Calculated properties

Within PBE+D3(BJ), P substituting for Se in trigonal Se (P3221) (5.56% P) is found to have a lattice parameter a of 4.024 Å, a c of 5.042 Å, an average distance from the dopant site to its 2 nearest neighbors of 2.322 Å and a relative variation of the volume per atom of -3.071 %.

Within SevenNet-l3i5 (machine-learned potential), NiO (Fm-3m) (remark: not the ground state) is found to have a mean atomic volume of 9 A^3/atom. When NiO (Fm-3m) is measured, the volume is 9.11 Å³/atom (diffraction).

Within DFT-LDA, fluorite-type CoSi2(111) surface (Fm-3m, cubic) (9.2 Å film) is found to have a work function of 5.3 eV. When CoSi2 (Fm-3m) is measured, the work function is 4.4 eV (approximate mid-value of reported values).

Within r2SCAN+D3(BJ), a neutral As monovacancy in Sc2Ta2GaAs (F222, orthorhombic) (36-atom cell) is found to have a DOS within ~0.4 eV of E_F of 0.481 states/eV per atom.

Within GGA-PBEsol, Hg3ZnSe2Te2 (Cm) is found to have a modulus of rigidity (Hill average) of 15.94 GPa, an isotropic Young's modulus in the Voigt–Reuss–Hill (VRH) scheme of 43.07 GPa, a Poisson's ratio from the Hill-averaged bulk and shear moduli of 0.351, a speed of sound (longitudinal, polycrystalline) of 3.035 km/s, an isotropic aggregate V_S of 1.456 km/s and a Debye temperature (elastic) of 157.2 K.

Within GGA-PBEsol, Ce2O3 (P-3m1, trigonal) is found to have a lattice parameter a of 3.789 Å, a c of 5.933 Å, a crystal density of 7.389 g/cc, a mean nearest-neighbour distance of 2.357 Å and a closest atom–atom distance of 2.290 Å. Experimentally, Ce2O3 (P-3m1) has a = 3.88, c = 6.06 Å (D5_2 type, trigonal) and a density of 6.86 g/cm³ (293 K).

Within r²SCAN, ordered Cd0.5Zn0.5Te(11-20) surface (P3m1, trigonal) (11.0 Å film) is found to have a mean nearest-neighbour distance of 2.666 Å, a separation of the film's two opposite outermost atomic planes of 9.577 Å and a closest atom–atom distance of 2.575 Å.

Within PET-OMat-S (machine-learned potential), a neutral Al-on-Pt antisite in RhPtAl2 (P4/mmm) (under -2.25% of biaxial strain in the (001) plane, 32-atom cell, from the pure elements) is found to have a defect formation enthalpy ΔH_f of 1.6 eV.

Within GGA-PBE, TiCrFe2S4 (P2/m) is found to have a magnetic moment per atom of 1.0 μB/atom.

Within HSE, a sheet of WMoSe4 (Pmmn) (2 layers) is found to have an electron affinity χ of 3.7 eV.

α-quartz SiO2 was studied in BKS (force field), where its mean atomic volume equals 13 A^3/atom. In experiments on it, the volume is 12.54 Å³/atom (diffraction).

Ge substituting for Hf in HfSnO4 (P-421m) (1 in 4) was studied in HSE, where its calculated widest band gap in the vicinity of the Fermi level equals 3.812 eV and its calculated occupied-unoccupied gap equals 3.812 eV.

Within GGA-PBE, a (10-10)-oriented slab of BaTaS3 (about 12 Å thick) is found to have a lattice parameter a of 5.733 Å, a unit-cell parameter b of 6.935 Å, a mean nearest-neighbour distance of 2.634 Å and a z_max − z_min of the atomic positions of 10.13 Å.

In2AlSbAs2(11-20) surface (P3m1, trigonal) (6.6 Å film) was studied in HSE, where its calculated minimum direct energy gap equals 1.126 eV.

A neutral Ge monovacancy in ordered Ge0.5Si0.5O2 (P21212, orthorhombic) (24-atom cell, from the pure elements) was studied in GGA-PBE, where its defect formation enthalpy ΔH_f equals 9.7 eV.

Ga2AlPAs2(010) surface (Cm, monoclinic) (5.9 Å film) was studied in SevenNet-l3i5 (machine-learned potential), where its surface energy per unit area equals 0.7 J/m^2.